Calculated properties

- TiSnS2Se2, two-dimensional crystal: DFT (r2SCAN) density of states within about 0.2 eV of the Fermi level 0.117 states/eV per atom
- L12 MnNi3: DFT (r2SCAN) density of states within about 0.2 eV of the Fermi level 0.471 states/eV per atom, spin polarisation near the Fermi level -13.68 %, largest spin moment on one atom 3.435 μB [measured: ordered moment = 3.2 μB (for Mn, ordered alloy)]
- GaGeN2 [P6_3/mmc]: revPBE density of states within about 0.2 eV of the Fermi level 0.355 states/eV per atom
- L12 Fe3Pt, -1% uniaxial strain along [001]: TPSS density of states within about 0.2 eV of the Fermi level 1.054 states/eV per atom, spin polarisation near the Fermi level -50.81 %, largest spin moment on one atom 2.638 μB [measured: unstrained Fe3Pt (Pm-3m): ordered moment = 2.7 μB (for Fe)]
- LiAg2Al [Fm-3m]: DFT-LDA density of states within about 0.2 eV of the Fermi level 0.262 states/eV per atom, mean Fermi velocity 12.35 10⁵ m/s
- TaNb2CN2 [P-6m2]: WC density of states within about 0.2 eV of the Fermi level 0.405 states/eV per atom
- CoB [Pnma]: DFT (PBEsol) (remark: doubtful) density of states within about 0.2 eV of the Fermi level 0.215 states/eV per atom
- antiperovskite La3InN, -3% biaxial strain in the (001) plane, other dimensions held: DFT (PBEsol) density of states within about 0.2 eV of the Fermi level 0.498 states/eV per atom, energy relative to the unstrained cell 28.86 meV/atom, mean in-plane stress, positive in tension -6.289 GPa
- Cu2Sb-type MnAlGe [P4/nmm], -1% uniaxial strain along [001]: DFT (PBE) density of states within about 0.2 eV of the Fermi level 0.486 states/eV per atom, spin polarisation near the Fermi level -32.20 %, largest spin moment on one atom 1.958 μB [measured: unstrained MnAlGe (Cu2Sb type, P4/nmm): ordered moment = 1.7 μB (for Mn, M(I) site)]
- Fe4Co3Ni [P4/mmm]: DFT (PBEsol) density of states within about 0.2 eV of the Fermi level 1.055 states/eV per atom, spin polarisation near the Fermi level -70.49 %, largest spin moment on one atom 2.779 μB
- Hg5S2SeTe2 [I4mm]: optB88-vdW density of states within about 0.2 eV of the Fermi level 0.500 states/eV per atom
- Co2Ni2PbGe [P3m1]: DFT (r2SCAN) density of states within about 0.2 eV of the Fermi level 0.849 states/eV per atom